SevenNet-0 (machine-learned potential) gives monoclinic LuAg5 (C2/m, #12) a volume of 19 Å³ per atom.
PBEsol predicts that cubic Ca2ZnSn (Fm-3m, #225) has a volume of 26 Å³ per atom.
optPBE-vdW gives monoclinic Ir7NiGe4 (C2/m, #12) a volume of 15 Å³ per atom.
rMS-RPBEl gives cubic Fe (Fm-3m, #225) (uniaxial strain ∥ [111]: +1%) (remark: doubtful) a volume of 12 Å³ per atom. Experiment gives unstrained Fe (Fm-3m) a volume of 11.58 Å³/atom (diffraction).
PBEsol gives tetragonal Mn8Co10NiPd (I4/mmm, #139) (under an applied pressure of 7.5 GPa) a volume of 11 Å³ per atom.
SevenNet-l3i5 (machine-learned potential) predicts that rhombohedral CaRhF6 (R-3, #148) has a volume of 16 Å³ per atom.
r2SCAN predicts that rhombohedral Ta2Nb2VC5 (R3m, #160) (biaxial ε_∥ = +0.75%, (0001) plane) has a volume of 11 Å³ per atom.
r2SCAN predicts that CuAu-ordered CuInS2 (P-4m2) (+1% uniaxial strain along [110]) has a volume of 21 Å³ per atom. Experimentally, unstrained CuInS2 (I-42d) has a volume of 21.20 Å³/atom (diffraction).
PBEsol predicts that Ti2CrAg (P4/mmm) has a volume of 15 Å³ per atom.
MACE-MPA-0 (machine-learned potential) predicts that triclinic Cu4In2Al2S6TeSe (P1, #1) (under an applied pressure of 2 GPa) has a volume of 21 Å³ per atom.
OFR2 gives trigonal Au3Ga2 (P-3m1, #164) a volume of 18 Å³ per atom.
PET-OMat-S (machine-learned potential) predicts that orthorhombic AuNi2Sn2 (Pmma, #51) has a volume of 17 Å³ per atom.